First-principles data

* LiV4O5 in No. 87: r²SCAN+U average volume per atom 9.5 Å^3/atom
* LiMnO2 in Cm: r²SCAN+U average volume per atom 10.0 Å^3/atom; vs experiment: LiMnO2 (Pmmn): volume 9.26 Å³/atom (diffraction)
* Li3MnO4 in Pmn21: r²SCAN+U average volume per atom 10.3 Å^3/atom
* hexagonal strontium nickelate: r²SCAN+U average volume per atom 11.9 Å^3/atom